Computed values

crystal	symmetry	system	theory	remark	result	observed
BiSbSTe2	-	sheet, bilayer, parallel stacking, Te over Te	PBE+D3(BJ)	-	a-axis lattice constant 4.169 Å; mean NN distance 2.961 Å; thickness between the outermost atoms 17.74 Å; center-to-center interlayer distance 10.76 Å	-
YAl2SiGe	P-3m1, No. 164	(2,2) superlattice	PET-OMat-S (machine-learned potential)	-	formation energy -0.4 eV atom⁻¹	-
Bi2Te2S	-	sheet, two layers, parallel, Te over Te	RPBE+D3	-	theoretical VBM–CBM gap 0.9 eV	-
Mn2Al2SiGe	P4/nmm, No. 129	(2,2) superlattice	DFT-PBEsol	-	calculated density 5.222 g/cm^3; mean NN distance 2.465 Å; a-axis lattice constant 3.822 Å; cell length c 11.52 Å; average distance between Ge and its 9 nearest neighbours 2.590 Å; average distance between Si and its 9 nearest neighbours 2.549 Å	-
PtSeTe	-	sheet, two layers, turned 180°, Te over Te	PBE+D3(BJ)	-	interlayer binding energy of the bilayer 0.579 J/m2	-
BSb	-	sheet, two monolayers stacked with a 180° twist, antimony above antimony	DFT-HSE06	doubtful	work function φ 4.3 eV	-
AuCuSn2	Pmma, No. 51	-	DFT-PBEsol	-	DOS within ~0.4 eV of EF 0.351 states/eV per atom	-
InS	-	sheet, two monolayers stacked with a 180° twist, sulfur above sulfur	DFT-HSE06	-	theoretical smallest valence-to-conduction band gap at the same k-point 2.451 eV	-
AgGaO2	P3m1	-	DFT-PBE	-	theoretical VBM–CBM gap 0.0 eV	AgGaO2 (3-layer polytype, R-3m): band gap = 2.5 eV (powder, diffuse reflectance)
ordered In0.5Ga0.5S	-	sheet, bilayer, 180° twist, S above a hollow site	PBE+D3(BJ)	-	interlayer binding energy of the bilayer 0.283 J/m2	-
RbAgY2F8	P2/m	1 + 1 superlattice	DFT-PBEsol	-	average distance between Rb and its 6 nearest neighbours 2.753 Å; average distance between Ag and its 6 nearest neighbours 2.519 Å	-
BiSbTe3	-	sheet, two layers, turned 180°, Te over Te	PBE+D3(BJ)	doubtful	ionisation energy 4.9 eV	-
ordered Al0.5Ga0.5P	P-4m2, No. 115	(2,2) superlattice	DFT-PBE	-	calculated density 3.151 g/cm^3; mean NN distance 2.384 Å; a-axis lattice constant 3.899 Å; cell length c 11.00 Å; average distance between Ga and its 4 nearest neighbours 2.388 Å; average distance between Al and its 4 nearest neighbours 2.383 Å	-
Mo6SiGe	Pm-3	1 + 1 superlattice	PET-OMat-S (machine-learned potential)	-	Voigt–Reuss–Hill shear modulus 117.0 GPa; E_Hill 301.0 GPa; highest Γ-point phonon frequency of the simulation cell 307.5 cm⁻¹; Poisson's ratio (Hill) 0.286; longitudinal sound speed in the polycrystalline material 6.451 km/s; transverse elastic wave velocity in the polycrystal 3.533 km/s	-
WGe2	I4/mmm, No. 139	-	SevenNet-0 (machine-learned potential)	-	atomic volume 16 A^3/atom	-
half-Heusler TiNiGe	-	-	DFT-PBEsol	-	atomic volume 15 A^3/atom	-
MgCl2	-	sheet, bilayer, parallel stacking, Cl over Cl	PBE+D3(BJ)	-	CBM depth below vacuum 2.3 eV	-
Sb2FeGaO6	R3, No. 146	-	MACE-MPA-0 (machine-learned potential)	not the ground state	atomic volume 14 A^3/atom	-
AlInGa2Sb4	P-4m2, No. 115	(1,1) superlattice	PET-OMat-S (machine-learned potential)	-	Voigt–Reuss–Hill shear modulus 24.08 GPa; E_Hill 60.62 GPa; elastic stiffness c11 76.75 GPa; elastic stiffness c12 16.36 GPa; elastic stiffness c13 31.50 GPa; elastic stiffness c33 64.44 GPa	-
ThNBr	P4/nmm, No. 129	-	DFT-r2SCAN	doubtful	cell length c 8.143 Å	a = 4.11, c = 7.468 Å (PbFCl type)
InGaAl2AsP2Sb	Pm	2 + 2 superlattice	PET-MAD-S 1.6 (machine-learned potential)	-	atomic volume 24 A^3/atom	-
MoRu2Co	P-6m2, No. 187	-	DFT-PBE	-	DOS within ~0.4 eV of EF 1.176 states/eV per atom; spin polarisation of the electronic states near the Fermi level -5.38 %; maximum site-projected spin moment 1.340 Bohr magnetons	-
wurtzite ZnTe	P6_3mc, No. 186	-	DFT-PBEsol	-	theoretical VBM–CBM gap 1.0 eV	ZnTe (P63mc): band gap = 2.3 eV (nanostructure, micro-photoluminescence of single nanowires at room temperature)
MgCuCo2N	P4/mmm, No. 123	(2,2) superlattice	DFT-PBE	doubtful: the cell may not be fully relaxed	DOS within ~0.4 eV of EF 0.960 states/eV per atom; spin polarisation of the electronic states near the Fermi level -49.16 %; maximum site-projected spin moment 1.769 Bohr magnetons	-
MoTe2	-	sheet, bilayer, parallel stacking, Te over Te	DFT (LDA)	-	interlayer binding energy of the bilayer 0.079 J/m2	-
CdHg2Zn3Se3S3	Cm	2 + 2 superlattice	DFT-r2SCAN	-	average distance between Se and its 4 nearest neighbours 2.546 Å; average distance between S and its 4 nearest neighbours 2.476 Å	-
BaAgBi	P6_3/mmc, No. 194	-	DFT-PBEsol	-	elastic stiffness c44 23.29 GPa; Poisson's ratio (Hill) 0.241; longitudinal sound speed in the polycrystalline material 3.038 km/s; transverse elastic wave velocity in the polycrystal 1.775 km/s; elastic Debye temperature θD 184.6 K	Debye temperature = 173 K (single crystal, calorimetric, low-temperature Cp/T fit with T^3 and T^5 terms)
NaLiBi2Te4	Pmma, No. 51	(2,2) superlattice	r2SCAN+rVV10	doubtful: differences from other cells or methods may come from unequal k-meshes, smearings or other settings	theoretical VBM–CBM gap 0.5 eV	-
Ba2TiRuO6	P4/mmm	-	DFT-PBE	doubtful: the k-mesh, or the interpolation on it, may be too coarse	magnetic moment 0.1 μ_B/atom	-
ordered Sn0.25Si0.25Ge0.5	P-4m2, No. 115	-	GFN1-xTB (tight binding)	-	atomic volume 25 A^3/atom	-
CdI2	-	sheet, parallel-stacked bilayer, I on top of Cd	PET-OMAD-S+D3(BJ) (machine-learned potential)	-	interlayer binding energy of the bilayer 0.349 J/m2	-
Ni6GaGe	P4/mmm	1 + 1 superlattice	DFT-PBE	doubtful	DOS within ~0.4 eV of EF 0.761 states/eV per atom; spin polarisation of the electronic states near the Fermi level -25.20 %	-